First-principles data

When NiAs-type MnSe [P63/mmc] is calculated with LDA (remark: without LO-TO splitting), the highest optical phonon frequency at Γ is 198 1/cm. We ran PBE on Li2ScInO4 [I-4m2] (remark: without LO-TO splitting) and found that its highest optical phonon frequency at Γ is 563 1/cm. We ran PBEsol on ordered In0.5Ga0.5N [R3m] (remark: without LO-TO splitting) and found that its highest optical phonon frequency at Γ is 647 1/cm. When ordered PbS0.5Se0.25Te0.25 [P3m1] is calculated with LDA (remark: without LO-TO splitting), the highest optical phonon frequency at Γ is 229 1/cm. When TiSiO4 [Cmmm] is calculated with SevenNet-l3i5 (machine-learned potential) (remark: without LO-TO splitting), the highest optical phonon frequency at Γ is 794 1/cm. When SrCd [Pm-3m] is calculated with PBE+D3(BJ) (remark: without LO-TO splitting), the highest optical phonon frequency at Γ is 108 1/cm. We ran SevenNet-l3i5 (machine-learned potential) on CaZn5O6 [P-4m2] (remark: without LO-TO splitting) and found that its highest optical phonon frequency at Γ is 531 1/cm. When MgSc2Al [Fm-3m] is calculated with PW91 (remark: without LO-TO splitting), the highest optical phonon frequency at Γ is 274 1/cm. When FePtPdNi [Pmmm] is calculated with MACE-MPA-0 (machine-learned potential) (remark: without LO-TO splitting), the highest optical phonon frequency at Γ is 214 1/cm. When ordered ScGa0.5Al0.5O3 [R3] is calculated with PBEsol (remark: without LO-TO splitting), the highest optical phonon frequency at Γ is 665 1/cm. We ran PET-OMAD-S (machine-learned potential) on a freestanding sheet of BiTeI (under an in-plane biaxial strain of -0.75%) (remark: without LO-TO splitting) and found that its highest optical phonon frequency at Γ is 152 1/cm. When FeAg3 [Pm-3m] is calculated with EAM (force field) (remark: not the ground state; without LO-TO splitting), the highest optical phonon frequency at Γ is 205 1/cm. We ran r2SCAN on trigonal Te [P3121] (+2.4% uniaxial deformation along [1-100]) (remark: without LO-TO splitting) and found that its highest optical phonon frequency at Γ is 145 1/cm. When unstrained Te (P3221) is measured, the highest zone-centre phonon is 142 cm⁻¹ (Raman). We ran PBEsol on zinc-blende CdS [F-43m] (+2% uniaxial strain along [001]) (remark: without LO-TO splitting) and found that its highest optical phonon frequency at Γ is 237 1/cm. Measurements on CdS (F-43m) find a highest zone-centre phonon of 246 cm⁻¹ (film, 4.1 nm, 100 K, in situ resonant Raman). We ran PBE on Al2O3 [R-3] ((0001) biaxial strain, ε = -4.5%) (remark: without LO-TO splitting) and found that its highest optical phonon frequency at Γ is 784 1/cm. Measurements on unstrained Al2O3 (corundum, R-3c) find a highest zone-centre phonon of 751 cm⁻¹ (ceramic, Raman backscattering). We ran MACE-MPA-0 (machine-learned potential) on Fe3Co2Mn [P-3m1] (remark: without LO-TO splitting) and found that its highest optical phonon frequency at Γ is 255 1/cm. We ran PBE on Se [P3121] (remark: doubtful: it relaxed to a cell whose proportions differ from the given one's by over 8%; without LO-TO splitting) and found that its highest optical phonon frequency at Γ is 230 1/cm. Measurements on Se (P3121) find a highest zone-centre phonon of 233 cm⁻¹ (trigonal, vibrational spectroscopy). When YAlO3 [I4/mcm] is calculated with PBE (remark: without LO-TO splitting), the highest optical phonon frequency at Γ is 768 1/cm. When GeSi5 [Imm2] is calculated with GFN1-xTB (tight binding) (remark: without LO-TO splitting), the highest optical phonon frequency at Γ is 440 1/cm. We ran MACE-MPA-0+D3(BJ) (machine-learned potential) on γ-GaSe [R3m] (-0.75% biaxial strain in the (0001) plane) (remark: without LO-TO splitting) and found that its highest optical phonon frequency at Γ is 296 1/cm. Measurements on unstrained GaSe (γ, R3m) find a highest zone-centre phonon of 307.4 cm⁻¹ (single crystal, 298 K, A1 mode, Raman scattering). We ran PBE+D3(BJ) on ordered AlP0.5As0.5 [R3m] (remark: without LO-TO splitting) and found that its highest optical phonon frequency at Γ is 425 1/cm. When YPtSb [F-43m] is calculated with PBEsol (remark: without LO-TO splitting), the highest optical phonon frequency at Γ is 186 1/cm. When Y4PO4Cl [P2/m] is calculated with MACE-MPA-0 (machine-learned potential) (remark: without LO-TO splitting), the highest optical phonon frequency at Γ is 460 1/cm. We ran PBEsol on AgCoO2 [R-3m] (+0.75% uniaxial deformation along [0001]) (remark: without LO-TO splitting) and found that its highest optical phonon frequency at Γ is 616 1/cm. We ran PET-OMAD-S+D3(BJ) (machine-learned potential) on KYCd2Cl8 [Cm] (remark: without LO-TO splitting) and found that its highest optical phonon frequency at Γ is 315 1/cm. When ordered KTa0.5Nb0.5O3 [Fm-3m] is calculated with r2SCAN (remark: without LO-TO splitting), the highest optical phonon frequency at Γ is 911 1/cm. We ran LDA on brucite MgH2O2 ([0001], [1-100] shear strain component = +6.75%) (remark: without LO-TO splitting) and found that its highest optical phonon frequency at Γ is 3657 1/cm. In experiments on unstrained MgH2O2 (brucite, P-3m1), the highest zone-centre phonon is 3698 cm⁻¹ (powder, FTIR). When NaSbOSe [R3m] is calculated with SevenNet-0 (machine-learned potential) (remark: without LO-TO splitting), the highest optical phonon frequency at Γ is 266 1/cm. We ran PET-OMat-S (machine-learned potential) on Eu4HgSnS6 [P-3m1] (remark: without LO-TO splitting) and found that its highest optical phonon frequency at Γ is 228 1/cm. When ordered GaTe0.75S0.25 [P3m1] is calculated with PET-OMat-S+D3(BJ) (machine-learned potential) (remark: without LO-TO splitting), the highest optical phonon frequency at Γ is 288 1/cm. When MgS [P63mc] is calculated with r2SCAN+D3(BJ) (remark: without LO-TO splitting), the highest optical phonon frequency at Γ is 426 1/cm. As measured, MgS (Fm-3m) has a highest zone-centre phonon of 240 cm⁻¹ (infrared spectroscopy). We ran PBE+D3(BJ) on ordered SnS1.5Se0.5 [Cm] ((100) biaxial strain, ε = +0.75%) (remark: without LO-TO splitting) and found that its highest optical phonon frequency at Γ is 313 1/cm.